Calculated properties

Task: estimate the v2-sregTM result for the N_O defect (4-fold site) in La2 Nb2 O5 S2 [I4/mmm] (20% N).
Answer: DOS near E_F (about ±0.4 eV) 0.256 states/eV per atom

Q: What does PBEsol give for the Ca_i^{0} defect in Ca1 Cs4 F5 [I4/m] (30-atom cell)?
A: The DOS near E_F (about ±0.4 eV) is 0.228 states/eV per atom.

Q: What does PBEsol give for the Co_Ir defect (site 2 of 4) in monoclinic barium iridium trioxide [C2/m] (1 in 6)?
A: The DOS near E_F (about ±0.4 eV) is 0.500 states/eV per atom, the spin polarization near the Fermi level is -15.91 %, the total spin magnetic moment of the cell is 3.518 μB and the maximum site-projected spin moment is 0.480 μB.

Task: estimate the r²SCAN+SOC result for As substituting for S (3-fold site) in Ir3S8 [R-3] (1 in 24).
Answer: DOS near E_F (about ±0.4 eV) 0.209 states/eV per atom

Q: What does TM give for Al1 C3 Nb4 [P63/mmc]?
A: The DOS near E_F (about ±0.4 eV) is 0.322 states/eV per atom.

Task: estimate the PBEsol result for Ta4Fe15NiRh4 [R3m].
Answer: DOS near E_F (about ±0.4 eV) 1.085 states/eV per atom, spin polarization near the Fermi level -3.18 % and maximum site-projected spin moment 1.800 μB

Q: What does r²SCAN+D4+SOC give for the V_Si^{0} defect in Au1 Si1 Sr1 [P3m1] (54-atom cell)?
A: The DOS near E_F (about ±0.4 eV) is 0.478 states/eV per atom.

Q: What does HSE06 give for the V_Zn^{0} defect in Ba1 Ga1 Zn1 [P63/mmc] (24-atom cell)?
A: The DOS near E_F (about ±0.4 eV) is 0.666 states/eV per atom.

Q: What does HSE06 give for the Sc_Ca defect in orthorhombic CaVO3 (1 in 8)?
A: The DOS near E_F (about ±0.4 eV) is 0.025 states/eV per atom, the spin polarization near the Fermi level is 99.22 % and the maximum site-projected spin moment is 1.170 μB.

Q: What does HSE06 give for the Pb_V defect in CsCl-type VRu (1 in 16)?
A: The DOS near E_F (about ±0.4 eV) is 0.872 states/eV per atom.

Task: estimate the HSE06 result for the Zn_Sn^{0} defect (site 1 of 3) in Ag1 Ca2 Sn4 Zn3 [P-4m2] (30-atom cell).
Answer: DOS near E_F (about ±0.4 eV) 0.241 states/eV per atom

Task: estimate the HSE06 result for Cu4 Ni4 Zn1 [I4/mmm].
Answer: DOS near E_F (about ±0.4 eV) 0.488 states/eV per atom

Q: What does v2-sregTM give for Al3 Au1 La3 [C2/m]?
A: The DOS near E_F (about ±0.4 eV) is 0.644 states/eV per atom.

Task: estimate the HSE06 result for the V_Sn^{0} defect (site 2 of 3) in Au1 Ba2 Pd3 Sn4 [P-4m2] (30-atom cell).
Answer: DOS near E_F (about ±0.4 eV) 0.465 states/eV per atom

Task: estimate the LDA result for the Ag_Ti defect in MAX-phase Ti2GaC (1 in 16).
Answer: DOS near E_F (about ±0.4 eV) 0.495 states/eV per atom

Task: estimate the MS0 result for the Ru_Hf^{0} defect (site 2 of 3) in Hf5 Ru6 Ta1 [Immm] (24-atom cell).
Answer: DOS near E_F (about ±0.4 eV) 0.492 states/eV per atom

Task: estimate the PBEsol result for the V_Ga^{0} defect in Ga1 Hf2 In4 [P4/mbm] (28-atom cell).
Answer: DOS near E_F (about ±0.4 eV) 0.581 states/eV per atom

Q: What does r²SCAN+rVV10 give for Fe2 O7 Sr3 [I4/mmm]?
A: The DOS near E_F (about ±0.4 eV) is 0.136 states/eV per atom, the spin polarization near the Fermi level is 48.79 % and the maximum site-projected spin moment is 3.313 μB.
As measured, it has an ordered moment of 3.58 μB (for Fe, give or take 0.11, the in-plane moment of an elliptical helix, smaller along c, at 10 K, by neutron diffraction, on a single crystal).

Task: estimate the PBEsol result for a neutral Rh-on-Ru antisite in RuRhTe4 [P21/c] (24-atom cell).
Answer: DOS near E_F (about ±0.4 eV) 0.556 states/eV per atom

Q: What does rVV10 give for the V_Pt^{0} defect (site 2 of 2) in Pt2 S1 Se7 Ti2 [P3m1] (36-atom cell) (remark: doubtful: the average over energy may be far from the value at the Fermi level itself, and can even change the other way)?
A: The DOS near E_F (about ±0.4 eV) is 0.485 states/eV per atom.

Q: What does r²SCAN give for the Pb_Ag defect (next to 4 Ag, 5 Al and 4 Cu) in Ag3 Al3 Cu1 [I4mm] (1 in 15)?
A: The DOS near E_F (about ±0.4 eV) is 0.318 states/eV per atom.

Task: estimate the MS-B86bl result for Cu1 Mg11 Y1 [C2/m].
Answer: DOS near E_F (about ±0.4 eV) 0.435 states/eV per atom

Q: What does r²SCAN+D3(BJ) give for a neutral Pt vacancy in PtAgCu3 [I4mm] (45-atom cell)?
A: The DOS near E_F (about ±0.4 eV) is 0.336 states/eV per atom.

Q: What does r²SCAN give for the V_Nb^{0} defect (site 3 of 3) in ordered Ta0.375Nb0.625 [P4/mmm] (32-atom cell)?
A: The DOS near E_F (about ±0.4 eV) is 1.304 states/eV per atom.